Compound & Space group & System & Theory & Remark & Magnetic moment per atom [μB/atom] & expt. \\
\hline
MnPtIr2 & Pmmm, #47 & - & HSE06 & - & 0.00 & - \\
SnU & Pm-3m, #221 & - & LDA & - & 1.44 & - \\
Al2Cr3B2 & Cmmm, #65 & (001) plane strained biaxially by -1% & r²SCAN & not the ground state & 0.54 & - \\
Sc3VCo4 & R-3m & on the lattice of Sc3VRu4 & GGA-PBEsol & - & 0.28 & - \\
epsilon-Co3N & - & ferromagnetically ordered & PBEsol+SOC & - & 0.69 & - \\
Mn6Te5S & R3, #146 & - & r²SCAN & - & 0.00 & - \\
fluorite-type NpH2 & - & (001) plane strained biaxially by +1.6% & HSE06 & not the ground state & 1.18 & - \\
tetrataenite (NiFe) & - & - & PBEsol+SOC & - & 1.57 & Fe0.5Ni0.5 (alloy, Fm-3m): saturation moment per atom = 1.69 μB (experimental value quoted from Swartzendruber et al.) \\
AuCr2Se4 & Fd-3m, #227 & - & r²SCAN & - & 0.77 & - \\
AgTi2 & Cmcm, #63 & - & vdW-DF-cx & - & 0.02 & - \\
Co6PtGe4 & P3m1 & +3% biaxial strain in the (0001) plane, other dimensions held & HSE06 & doubtful: this method may have relaxed the cell to another structure than the given one & 0.90 & - \\
CuCoTi4 & P4/mmm, #123 & - & LDA (VWN) & - & 0.00 & - \\
AgFeO4 & I-4, #82 & (100) plane strained biaxially by -0.8% & r²SCAN & - & 0.18 & - \\
FeZn6Ga6 & C2/m & - & PBEsol+SOC & - & 0.06 & - \\
NiFe3Si4 & R3, #146 & - & LDA & - & 0.21 & - \\
Sn2Fe2Ag4Se7S & Pm, #6 & - & GGA-PBEsol & - & 0.00 & - \\
SO4 & C2/c, #15 & - & r2SCAN+D3(BJ) & - & 0.40 & - \\
VNiSrBaO6 & F-43m, #216 & - & TM & - & 0.10 & - \\
PtNi3Pd8 & P1, #1 & +1.6% [100] uniaxial strain & HSE06 & - & 0.53 & - \\
Fe2CoNi8 & C2/m & - & r²SCAN & - & 1.16 & - \\
RuK2F6 & P-3m1, #164 & - & r²SCAN & - & 0.22 & - \\
GdOCl & P4/nmm, #129 & - & GAM & - & 2.33 & - \\
CrGeO3 & Pmma & spins ferromagnetic & r2SCAN+rVV10 & - & 0.80 & - \\
BaNiS2O8 & R-3 & on the lattice of BaNiSe2O8 & GGA-PBEsol & - & 0.17 & - \\